{"formula": "tetragonal intermetallic MnRhAu", "sg": "P4/nmm", "xc": "GGA-PBEsol", "near-Fermi-level density of states (DOS, window half-width ≈ 0.2 eV) [states/eV per atom]": 0.820, "spin polarization P close to the Fermi level [%]": 18.06, "largest on-site spin moment [Bohr magnetons]": 3.497, "magnetocrystalline anisotropy energy E_MCA (positive favors an easy axis) [meV/atom]": 0.197, "K_MCA (> 0 for an easy axis) [MJ/m³]": 2.155, "local orbital moment on the most magnetic species [Bohr magnetons]": 0.016}
{"formula": "tetragonal HfZrIr2Co2Pb2", "sg": "P-4m2", "xc": "LDA", "near-Fermi-level density of states (DOS, window half-width ≈ 0.2 eV) [states/eV per atom]": 0.681, "spin polarization P close to the Fermi level [%]": 34.42, "largest on-site spin moment [Bohr magnetons]": 0.702}
{"formula": "AlB2-type chromium diboride", "expt.": "ordered moment 0.5 μB (hexagonal C32 (AlB2-type), single crystal, for Cr, neutron scattering)", "xc": "LDA", "near-Fermi-level density of states (DOS, window half-width ≈ 0.2 eV) [states/eV per atom]": 0.888, "⟨v_F⟩ [10⁵ m/s]": 2.885, "largest on-site spin moment [Bohr magnetons]": 0.000}
{"formula": "tetragonal intermetallic MgLa2Cu3Al4", "sg": "P-4m2", "xc": "GGA-PBEsol", "remark": "doubtful", "near-Fermi-level density of states (DOS, window half-width ≈ 0.2 eV) [states/eV per atom]": 0.709}